Computed values

At the DFT-PBEsol level, NiAs-type MgTe (P6₃/mmc) (remark: without LO-TO splitting) shows a highest Γ-point phonon frequency of 306 cm^-1.

According to PET-OMat-S (machine-learned potential), RhNiAuZn (F4̄3m) (remark: without LO-TO splitting) has a highest Γ-point phonon frequency of 190 cm^-1.

According to DFT-PBE, wurtzite AlN (-1.5% uniaxial strain along [11-20]) (remark: without LO-TO splitting) has a highest Γ-point phonon frequency of 712 cm^-1. In the lab, AlN (F-43m) shows a highest zone-centre phonon of 646 cm⁻¹ (film, infrared spectroscopic ellipsometry).

According to MACE-MPA-0 (machine-learned potential), a sheet of NbWS₄ (remark: without LO-TO splitting) has a highest Γ-point phonon frequency of 382 cm^-1.